Q: What does PET-MAD-S 1.6 (machine-learned potential) give for the (010) surface of Al3GaP4 (Cm) (3.9 Å film)?
A: The surface energy σ is 0.75 J/m^2.

Q: What does GGA-PBE give for a substitutional Be impurity at the Ga site (Be_Ga) (site 3 of 3) in Ga₃InAs₂Sb₂ (P3m1, #156) (+1.6% (0001) epitaxial strain, dopant fraction 1/12)?
A: The theoretical HOMO-LUMO gap is 0.000 eV.

In experiments on LiGaO2 (Pna21), the band gap is 5.6 eV (powder, optical band gap).
Task: estimate the SCAN result for alpha-LiGaO2 (R-3m).
Answer: theoretical Eg 4.70 eV

Q: What does LDA give for a two-dimensional structure of CuSnO₂ (P4mm, #99) (2-layer-thick film) (remark: doubtful)?
A: The electron work function is 5.56 eV.

Task: estimate the LDA result for a two-dimensional structure of BiSnSbS₄ (R3m, #160) (1-layer slab).
Answer: enthalpy of formation -0.41 eV per atom

Q: What does GGA-PBEsol give for Zn₃SnO₄ (Cm, #8)?
A: The me* is 0.38 m_0.

Q: What does GGA-PBE give for half-Heusler CoTiSb(110) (8.3 Å slab)?
A: The ionisation energy is 4.31 eV.

Task: estimate the GGA-PBEsol result for a (10-10) slab of LiCl (about 14 Å thick, with bromine in place of the outermost chlorine).
Answer: theoretical direct gap Eg,dir 4.721 eV

Q: What does GGA-PBE give for Ge substituting for B in RbNa2BO3 (Pmmn) (1 in 4)?
A: The net spin magnetisation per cell is 1 μB and the maximum atom-resolved spin moment is 0.224 μB.

Task: estimate the GGA-PBEsol result for a substitutional S impurity at the Br site (S_Br) in rock-salt LiBr (1 out of 16).
Answer: substitutional energy 2.96 eV

Q: What does GGA-PBE give for Al₁₂Ta (Im-3, #204)?
A: The lowest ω_opt(Γ) (< 0 if imaginary) is 120.2 1/cm.

Q: What does TPSS give for a (001) slab of SnBa₂O₄ (~13 Å thick)?
A: The ionisation energy is 3.71 eV.